{"formula": "monoclinic copper indium gallium oxide Cu2InGaO4", "sg": "P2/m", "xc": "PBEsol", "remark": "doubtful", "mean clamped-ion dielectric constant": 5.712, "static refractive index n(0) averaged over directions": 2.390}
{"formula": "layered LiCoO2", "sg": "R-3m", "case": "+1.5% uniaxial strain along [0001]", "xc": "PBEsol", "remark": "doubtful", "mean clamped-ion dielectric constant": 8.758, "static refractive index n(0) averaged over directions": 2.959}
{"formula": "rhombohedral InBN2", "sg": "R3m", "xc": "PBEsol", "remark": "doubtful", "mean clamped-ion dielectric constant": 8.347, "static refractive index n(0) averaged over directions": 2.889}
{"formula": "tetragonal magnesium cadmium telluride MgCd2Te3", "sg": "I-4m2", "xc": "PBE", "remark": "doubtful", "mean clamped-ion dielectric constant": 7.585}
{"formula": "ZrSiO4", "sg": "Cmmm", "case": "on the lattice of TiSiO4", "xc": "PBE", "remark": "doubtful", "mean clamped-ion dielectric constant": 4.506, "observed": "unstrained ZrSiO4 (phase not stated): electronic permittivity 3.8 (from refractive index squared)"}
{"formula": "BeZnSeTe", "sg": "P3m1", "case": "+0.75% biaxial strain in the (0001) plane", "xc": "PBE", "remark": "doubtful", "mean clamped-ion dielectric constant": 7.275}
{"formula": "trigonal TiSiC2", "sg": "P3m1", "case": "-1% (0001) biaxial strain", "xc": "PBE", "remark": "doubtful", "mean clamped-ion dielectric constant": 14.20}
{"formula": "tetragonal zirconium hafnium oxide ZrHfO4", "sg": "P-4m2", "xc": "PBE", "mean clamped-ion dielectric constant": 5.256}
{"formula": "elpasolite (dipotassium sodium hexafluoroaluminate)", "xc": "PBE+D3(BJ)", "mean clamped-ion dielectric constant": 1.967, "static refractive index n(0) averaged over directions": 1.403, "ne − no": 0.000, "observed": "refractive index 1.376 (at 589 nm)"}
{"formula": "tetragonal rubidium niobium oxide Rb3NbO8", "sg": "I-42m", "xc": "r²SCAN+D3(BJ)", "mean clamped-ion dielectric constant": 2.669, "static refractive index n(0) averaged over directions": 1.634, "ne − no": -0.001}
{"formula": "tetragonal silver tetraiodomercurate", "case": "-1.2% (001) biaxial strain", "xc": "PBEsol", "remark": "doubtful", "mean clamped-ion dielectric constant": 6.082, "static refractive index n(0) averaged over directions": 2.466}
{"formula": "hexagonal lithium peroxide", "case": "+0.75% (0001) biaxial strain", "xc": "LDA", "mean clamped-ion dielectric constant": 3.198, "static refractive index n(0) averaged over directions": 1.788, "ne − no": 0.327}
{"formula": "tetragonal strontium silver indium oxide Sr2AgInO4", "sg": "P4/mmm", "case": "with the lattice vectors of Ba2AgInO4", "xc": "PBE", "remark": "doubtful", "mean clamped-ion dielectric constant": 4.521, "static refractive index n(0) averaged over directions": 2.126}
{"formula": "tetragonal Pb2F2ClBr", "sg": "P4mm", "case": "uniaxial [100] strain of +1.5%", "xc": "r2SCAN", "mean clamped-ion dielectric constant": 4.440, "static refractive index n(0) averaged over directions": 2.107}
{"formula": "6H-silicon carbide", "xc": "PBE+D3(BJ)", "mean clamped-ion dielectric constant": 7.071, "static refractive index n(0) averaged over directions": 2.659, "ne − no": 0.045, "observed": "electronic permittivity 6.7 (6H, 300 K), refractive index 2.67 (α, 6H), size of the birefringence 0.043 (6-layer polytype, at 589 nm, Thibault's sodium-light value)"}
{"formula": "cubic AlN (aluminum nitride)", "sg": "F-43m", "case": "with the lattice vectors of GaN", "xc": "PBEsol", "mean clamped-ion dielectric constant": 4.816, "observed": "unstrained AlN (zinc blende, F-43m): electronic permittivity 4.2"}